DFT results

At the EAM (force field) level, Ag5Cu2Au in P1 shows a Hill-averaged shear modulus GH of 34.92 GPa, a Young's modulus (Voigt–Reuss–Hill average) of 95.22 GPa, a highest Γ-point phonon frequency of the simulation cell of 194.3 cm⁻¹, an E − E(Pmm2 ordering) of 2.020 meV atom⁻¹, a Poisson's ratio (Hill) of 0.363 and a longitudinal sound velocity vl (polycrystalline) of 3.805 km s⁻¹.

According to r2SCAN meta-GGA, cubic rubidium rhodium hydride Rb3RhH6 in Fm-3m, No. 225 has a Hill-averaged shear modulus GH of 15.54 GPa, a Young's modulus (Voigt–Reuss–Hill average) of 38.73 GPa, a C11 of 52.60 GPa, a C12 of 11.85 GPa and a C44 of 12.95 GPa.

At the MACE-MPA-0 (machine-learned potential) level, orthorhombic La3Cd2Sn2 intermetallic in Immm, No. 71 shows a Hill-averaged shear modulus GH of 20.72 GPa, a Young's modulus (Voigt–Reuss–Hill average) of 54.00 GPa, a Poisson's ratio (Hill) of 0.303, a longitudinal sound velocity vl (polycrystalline) of 3.309 km s⁻¹, a S-wave velocity of the polycrystalline material of 1.758 km s⁻¹ and a ΘD (elastic) of 186.0 K.

At the MACE-MPA-0 (machine-learned potential) level, rhombohedral hafnium titanium chromium nitride Hf2Ti2Cr3N7 in R3m, No. 160 shows a Hill-averaged shear modulus GH of 102.7 GPa, a Young's modulus (Voigt–Reuss–Hill average) of 268.6 GPa, a C11 of 366.5 GPa, a C12 of 161.4 GPa, a C13 of 164.2 GPa and a C33 of 382.8 GPa.

In the lab, Nb (Im-3m) shows a Young's modulus of 110 GPa (polycrystal, 293 K, cast niobium), a Poisson's ratio of 0.4 (polycrystal, 295 K), a longitudinal speed of sound of 5068 m/s, or 5.068 km/s (293 K) and a transverse speed of sound of 2.1 km/s (polycrystal, 293 K). In the lab, Nb (bcc, Im-3m) shows a shear modulus of 37.5 GPa. According to PET-MAD-S 1.6 (machine-learned potential), cubic niobium metal (Nb) in Fd-3m, No. 227 has a Hill-averaged shear modulus GH of 44.32 GPa, a Young's modulus (Voigt–Reuss–Hill average) of 121.1 GPa, an energy relative to the body-centred cubic (bcc) structure of 178.4 meV atom⁻¹, a Poisson's ratio (Hill) of 0.367, a longitudinal sound velocity vl (polycrystalline) of 5.042 km s⁻¹ and a S-wave velocity of the polycrystalline material of 2.314 km s⁻¹.

According to rev-vdW-DF2, monoclinic HfZrSeO5 in Pm, No. 6 has a Hill-averaged shear modulus GH of 33.60 GPa, a Young's modulus (Voigt–Reuss–Hill average) of 86.56 GPa and a Poisson's ratio (Hill) of 0.288.

According to PET-OMat-S (machine-learned potential), cubic Ce3FeSn intermetallic in Pm-3m, No. 221 has a Hill-averaged shear modulus GH of 19.57 GPa, a Young's modulus (Voigt–Reuss–Hill average) of 53.02 GPa, a C11 of 74.72 GPa, a C12 of 53.66 GPa, a C44 of 29.61 GPa and a Poisson's ratio (Hill) of 0.354.

At the PET-OMat-S (machine-learned potential) level, TiNiSi3 in Cmmm shows a Hill-averaged shear modulus GH of 72.71 GPa, a Young's modulus (Voigt–Reuss–Hill average) of 186.7 GPa, a Poisson's ratio (Hill) of 0.284, a longitudinal sound velocity vl (polycrystalline) of 7.382 km s⁻¹, a S-wave velocity of the polycrystalline material of 4.054 km s⁻¹ and a ΘD (elastic) of 554.0 K.

At the MACE-MPA-0 (machine-learned potential) level, tetragonal TiPd2Co intermetallic in P4/mmm, No. 123 shows a Hill-averaged shear modulus GH of 93.96 GPa, a Young's modulus (Voigt–Reuss–Hill average) of 241.2 GPa, a C11 of 270.5 GPa, a C12 of 152.2 GPa, a C13 of 134.2 GPa and a C33 of 287.7 GPa.

According to PET-OMat-S (machine-learned potential), Hf2OsIn in P4/mmm (on the lattice of Hf2FeIn) has a Hill-averaged shear modulus GH of 51.72 GPa, a Young's modulus (Voigt–Reuss–Hill average) of 139.6 GPa, a C11 of 274.5 GPa, a C12 of 95.84 GPa, a C13 of 123.2 GPa and a C33 of 179.2 GPa.

According to DFT (PBEsol), hexagonal potassium hexafluorouranate(IV) (K2UF6) in P-62m, No. 189 has a Hill-averaged shear modulus GH of 21.04 GPa, a Young's modulus (Voigt–Reuss–Hill average) of 55.19 GPa, a C11 of 73.97 GPa, a C12 of 37.34 GPa, a C13 of 23.82 GPa and a C33 of 126.5 GPa.

At the DFT (PBEsol) level, rhombohedral RbIBr6 in R-3m, No. 166 shows a Hill-averaged shear modulus GH of 5.37 GPa, a Young's modulus (Voigt–Reuss–Hill average) of 13.77 GPa, a C11 of 13.12 GPa, a C12 of 5.75 GPa and a C13 of 11.77 GPa.

At the MACE-MPA-0 (machine-learned potential) level, Fe5Pt4Mn in Pmmm shows a Hill-averaged shear modulus GH of 73.21 GPa, a Young's modulus (Voigt–Reuss–Hill average) of 191.9 GPa, a Poisson's ratio (Hill) of 0.311, a longitudinal sound velocity vl (polycrystalline) of 4.442 km s⁻¹, a S-wave velocity of the polycrystalline material of 2.328 km s⁻¹ and a ΘD (elastic) of 324.0 K.

At the PET-OMat-S (machine-learned potential) level, hexagonal PtCu6Al intermetallic in P-6m2, No. 187 shows a Hill-averaged shear modulus GH of 40.58 GPa, a Young's modulus (Voigt–Reuss–Hill average) of 111.3 GPa, a C11 of 202.5 GPa, a C12 of 135.2 GPa, a C13 of 97.56 GPa and a C33 of 240.9 GPa.

At the PET-OMat-S (machine-learned potential) level, orthorhombic molybdenum cobalt germanide MoCoGe in Pnma, No. 62 shows a Hill-averaged shear modulus GH of 96.77 GPa, a Young's modulus (Voigt–Reuss–Hill average) of 252.0 GPa, a Poisson's ratio (Hill) of 0.302, a longitudinal sound velocity vl (polycrystalline) of 6.037 km s⁻¹, a S-wave velocity of the polycrystalline material of 3.217 km s⁻¹ and a ΘD (elastic) of 449.7 K.

According to MACE-MPA-0 (machine-learned potential), hexagonal strontium lithium arsenide SrLiAs in P63/mmc, No. 194 has a Hill-averaged shear modulus GH of 29.75 GPa, a Young's modulus (Voigt–Reuss–Hill average) of 71.94 GPa, a C11 of 89.87 GPa, a C12 of 22.05 GPa, a C13 of 23.33 GPa and a C33 of 59.84 GPa.

At the SevenNet-l3i5 (machine-learned potential) level, trigonal magnesium cobalt zinc oxide MgCoZn4O6 in P3, No. 143 shows a Hill-averaged shear modulus GH of 34.58 GPa, a Young's modulus (Voigt–Reuss–Hill average) of 94.53 GPa, a C11 of 168.9 GPa, a C12 of 101.2 GPa, a C13 of 89.02 GPa and a C33 of 168.3 GPa.

According to r2SCAN+D3(BJ), triclinic BiSb3P4Se4 in P1, No. 1 (in the unit cell of BiSb3P4S4) has a Hill-averaged shear modulus GH of 14.60 GPa, a Young's modulus (Voigt–Reuss–Hill average) of 36.95 GPa and a Poisson's ratio (Hill) of 0.265.

At the PET-OMAD-S (machine-learned potential) level, triclinic sodium zinc aluminum selenide NaZn2AlSe4 in P1, No. 1 shows a Hill-averaged shear modulus GH of 13.59 GPa, a Young's modulus (Voigt–Reuss–Hill average) of 36.74 GPa, a highest Γ-point phonon frequency of the simulation cell of 397.4 cm⁻¹, an E − E(I-42m ordering) of 22.50 meV atom⁻¹, a Poisson's ratio (Hill) of 0.351 and a longitudinal sound velocity vl (polycrystalline) of 3.736 km s⁻¹.

According to MACE-MPA-0 (machine-learned potential), rhombohedral potassium scandium niobium oxide KSc2NbO6 in R3, No. 146 has a Hill-averaged shear modulus GH of 53.43 GPa, a Young's modulus (Voigt–Reuss–Hill average) of 137.9 GPa, a C11 of 212.5 GPa, a C12 of 92.60 GPa, a C13 of 53.06 GPa and a C33 of 178.6 GPa.

At the PET-MAD-S 1.6+D3(BJ) (machine-learned potential) level, YInCl6 in C2/c shows a Hill-averaged shear modulus GH of 7.86 GPa, a Young's modulus (Voigt–Reuss–Hill average) of 19.94 GPa, a highest Γ-point phonon frequency of the simulation cell of 283.5 cm⁻¹, an E − E(C2 ordering) of -3.156 meV atom⁻¹ and a Poisson's ratio (Hill) of 0.269.

At the r2SCAN meta-GGA level, trigonal LaHfSbO6 in P312, No. 149 shows a Hill-averaged shear modulus GH of 58.06 GPa, a Young's modulus (Voigt–Reuss–Hill average) of 153.2 GPa, a C11 of 267.2 GPa, a C12 of 131.9 GPa and a C13 of 96.36 GPa.

At the r2SCAN+D3(BJ) level, triclinic C8H12S4 in P-1, No. 2 shows a Hill-averaged shear modulus GH of 5.12 GPa, a Young's modulus (Voigt–Reuss–Hill average) of 13.15 GPa and a Poisson's ratio (Hill) of 0.285.

At the PET-OMat-S (machine-learned potential) level, monoclinic lithium chromium hydride Li3CrH6 in C2/m, No. 12 shows a Hill-averaged shear modulus GH of 23.45 GPa, a Young's modulus (Voigt–Reuss–Hill average) of 59.60 GPa, a Poisson's ratio (Hill) of 0.271, a longitudinal sound velocity vl (polycrystalline) of 6.893 km s⁻¹, a S-wave velocity of the polycrystalline material of 3.865 km s⁻¹ and a ΘD (elastic) of 631.4 K.